compound  symmetry  method  volume by a learned potential, on a structure that it relaxed and DFT didn't [Å³ per atom]  formation energy by a learned potential, on a structure that it relaxed and DFT didn't [eV per atom]  energy above rivals by a learned potential, on a structure that it relaxed and DFT didn't [meV per atom]  expt.
Ga5O6  P21/m  a learned potential, on a structure that the potential relaxed and DFT didn't  12.04  -1.949  125  -
Sr3Zr5N8  C2/m  a learned potential, on a structure that the potential relaxed and DFT didn't  13.69  -1.557  42  -
Sr7Pd8AuF48  P-1  a learned potential, on a structure that the potential relaxed and DFT didn't  14.47  -2.235  44  -
Cd15Zn16InNTe31  Cm  a learned potential, on a structure that the potential relaxed and DFT didn't  30.17  -0.512  30  -
Ba5PdIn4P8  C2  a learned potential, on a structure that the potential relaxed and DFT didn't  27.61  -0.758  145  -
SmNi4Sb2  I4/mcm  a learned potential, on a structure that the potential relaxed and DFT didn't  16.08  -0.532  26  -
SrSc2Zr2Sb2S  P4/mmm  a learned potential, on a structure that the potential relaxed and DFT didn't  23.50  -1.181  61  -
Ni9Ir3Ge11B  Pm  a learned potential, on a structure that the potential relaxed and DFT didn't  13.47  -0.281  59  -
Zr3TlB5  R-3m  a learned potential, on a structure that the potential relaxed and DFT didn't  12.31  -0.906  18  -
Cu2HgSnTe4  Pna21  a learned potential, on a structure that the potential relaxed and DFT didn't  29.43  -0.171  37  -
MnFe5Si4  R-3m  a learned potential, on a structure that the potential relaxed and DFT didn't  10.54  -0.341  11  -
Ba2Sc3S6  C2/m  a learned potential, on a structure that the potential relaxed and DFT didn't  24.25  -2.257  74  -
LaCd15Zn16NTe31  Cm  a learned potential, on a structure that the potential relaxed and DFT didn't  30.48  -0.555  38  -
Be2ZrTe4  R-3m  a learned potential, on a structure that the potential relaxed and DFT didn't  25.49  -0.620  129  -
BaYO2  P4/nmm  a learned potential, on a structure that the potential relaxed and DFT didn't  19.27  -2.937  308  -
Ba5Bi5O13  P4/m  a learned potential, on a structure that the potential relaxed and DFT didn't  17.31  -2.044  35  -
BaRuAs  P4/nmm  a learned potential, on a structure that the potential relaxed and DFT didn't  27.81  -0.711  155  -
Ba4CaAl2Bi  I4/mcm  a learned potential, on a structure that the potential relaxed and DFT didn't  39.88  -0.458  38  -
Na8Ca2Zr26N39  P1  a learned potential, on a structure that the potential relaxed and DFT didn't  13.37  -1.512  47  -
Sc6Os6AuGa16  Fm-3m  a learned potential, on a structure that the potential relaxed and DFT didn't  16.57  -0.477  40  -
CsIr2SiAs  P4/nmm  a learned potential, on a structure that the potential relaxed and DFT didn't  23.22  -0.420  113  -
KLaTa2O7  Amm2  a learned potential, on a structure that the potential relaxed and DFT didn't  15.03  -3.236  45  -
CuMgZr2N4  P63/mmc  a learned potential, on a structure that the potential relaxed and DFT didn't  12.47  -1.002  272  -
Na2HfAs2  Ibam  a learned potential, on a structure that the potential relaxed and DFT didn't  27.49  -0.670  131  -
KV3Ge5  P6/mmm  a learned potential, on a structure that the potential relaxed and DFT didn't  17.65  -0.171  104  -
Ti4C2Bi3  P21/m  a learned potential, on a structure that the potential relaxed and DFT didn't  18.61  -0.522  22  -
Hf3Mo2N4  I4mm  a learned potential, on a structure that the potential relaxed and DFT didn't  11.82  -1.286  106  -
LuGe  P-62m  a learned potential, on a structure that the potential relaxed and DFT didn't  23.33  -0.810  63  -
MgSiO3  R-3  a learned potential, on a structure that the potential relaxed and DFT didn't  8.64  -3.129  102  volume = 8.75 Å³/atom (diffraction), formation enthalpy = -3.128 eV/atom (akimotoite, 298 K)
Hf4Zr3TaN8  R-3m  a learned potential, on a structure that the potential relaxed and DFT didn't  11.51  -1.788  62  -
Be7C2N2  Pmma  a learned potential, on a structure that the potential relaxed and DFT didn't  6.71  -0.688  60  -
ScP  Fm-3m  a learned potential, on a structure that the potential relaxed and DFT didn't  18.51  -1.635  -271  volume = 18.74 Å³/atom (diffraction), formation enthalpy = -343 kJ/mol (298 K, Knudsen effusion at 1767-2209 K)